Simulation summary

Ge2BiSb3Te8 in Pm
functional: optB88-vdW
remark: doubtful
average electron effective mass: 0.19 m0

thallium gallium diselenide in I4/mcm
functional: MACE-MPA-0 (machine-learned potential)
average volume per atom: 28.0 A^3/atom
experiment: volume = 26.01 Å³/atom (diffraction)